PBE run on tetragonal ordered MgIn2.5Ga0.5 (space group P4/mmm) finished: formation energy from the elements = 0.0 eV atom⁻¹
PBE run on hexagonal HfTa4C5 (tetratantalum hafnium pentacarbide) (space group P6_3/mmc) finished: formation energy from the elements = -0.7 eV atom⁻¹
r2SCAN run on tetragonal BaSrOSe (space group P4/nmm) finished: formation energy from the elements = -2.6 eV atom⁻¹
PBE run on orthorhombic KCrOF2 (space group Pmma) finished: formation energy from the elements = -2.4 eV atom⁻¹
r²SCAN+rVV10 run on rhombohedral Li3BaCuSe3 (space group R3m) finished: density ρ = 4.47 g/cc, energy relative to competing phases = 48 meV/atom, cohesive energy = 3.80 eV atom⁻¹
HSE06 run on Sr3CdTa8O24 (space group P-31m) finished: net spin moment = 0.0 μB per atom
HSE06 run on tetragonal K2TeI6 (potassium hexaiodotellurate(IV)) (space group P4_2/m) finished: calculated energy gap = 2.6 eV; vs experiment: K2TeI6 (P21/c): optical gap 1.38 eV (optical)
r2SCAN run on hexagonal LiSrAlF6 (lithium strontium hexafluoroaluminate) (space group P6_322) finished: density ρ = 3.43 g/cc, energy relative to competing phases = -4 meV/atom, cohesive energy = 5.23 eV atom⁻¹; vs experiment: LiSrAlF6 (trigonal, P-31c): density 3.45 g/cm³ (300 K)